SCAN+rVV10 run on orthorhombic Al2STe2 [Imm2, #44] finished: volume = 28.8 Å³/atom
HSE run on monoclinic CaTeF6 [C2/m, #12] finished: volume = 20.3 Å³/atom
GGA-PBEsol run on MgAs2O6 [P-31m] finished: volume = 10.1 Å³/atom
PET-MAD-S 1.6 (machine-learned potential) run on tetragonal Pt3YP [P4mm, #99], -3% isotropic strain within the (001) plane finished: volume = 16.9 Å³/atom
GGA-PBEsol run on cubic IrMo3 [Pm-3n, #223], +2% uniaxial strain parallel to [111] finished: volume = 15.2 Å³/atom
rVV10 run on tetragonal BiSbOS2 [P4/nmm, #129] finished: volume = 21.8 Å³/atom
GGA-PBEsol run on monoclinic AlGaIn2As3P [Cm, #8] finished: volume = 24.6 Å³/atom
GGA-PBEsol run on monoclinic Hg4Se2STe [Pm, #6] finished: volume = 29.3 Å³/atom
GGA-PBEsol run on orthorhombic NbAlO4 [Cmmm, #65] finished: volume = 10.3 Å³/atom
AM05 run on trigonal ZnHgSSe [P3m1, #156], +3% isotropic strain within the (0001) plane finished: volume = 25.0 Å³/atom
DFT-LDA run on tetragonal AgPt3 [P4/mmm, #123] finished: volume = 15.0 Å³/atom; vs lab value: AgPt3 (Pm-3m): volume 14.83 Å³/atom (diffraction)
HSE run on tetragonal Sn2Co [I4/mcm, #140], +1.5% uniaxial strain parallel to [110] finished: volume = 17.8 Å³/atom; vs lab value: unstrained Sn2Co (I4/mcm): volume 18.42 Å³/atom (diffraction)
HSE run on orthorhombic Hg2Cu2La [Fmmm, #69] finished: volume = 21.5 Å³/atom
MACE-MPA-0+D3(BJ) (machine-learned potential) run on monoclinic HSbS2 [C2/m, #12], +2.4% isotropic strain within the (010) plane finished: volume = 22.4 Å³/atom
r²SCAN run on ZnCd2Al3Bi3Te3 [Cm] finished: volume = 32.5 Å³/atom
r²SCAN run on tetragonal CuLi2KO2 [I4/mmm, #139] finished: volume = 12.8 Å³/atom
MACE-MPA-0+D3(BJ) (machine-learned potential) run on CaMg2Te3 [P-3m1] finished: volume = 27.2 Å³/atom
HSE03 run on tetragonal AgZr2Lu2 [I4/mmm, #139] finished: volume = 24.3 Å³/atom
HSE run on tetragonal In2CuAgTe4 [I-42m, #121], +2% isotropic strain within the (001) plane finished: volume = 32.7 Å³/atom
vdW-DF-cx run on ZrNbAl4 [P6/mmm] finished: volume = 17.2 Å³/atom
GGA-PBEsol run on Hf2MoSb [P4/mmm] finished: volume = 19.3 Å³/atom
r²SCAN run on Heusler SnCo2Sc, pressure: 20 GPa finished: volume = 13.2 Å³/atom; vs lab value: SnCo2Sc (Fm-3m) at ambient pressure: volume 14.81 Å³/atom (diffraction)
mBEEF run on corundum-type Ga2O3, +1.5% uniaxial strain parallel to [1-100] finished: volume = 9.8 Å³/atom; vs lab value: unstrained Ga2O3 (C2/m): volume 10.44 Å³/atom (273 K, diffraction)
PET-MAD-S 1.6 (machine-learned potential) run on orthorhombic AlZnLa [Imm2, #44] finished: volume = 23.2 Å³/atom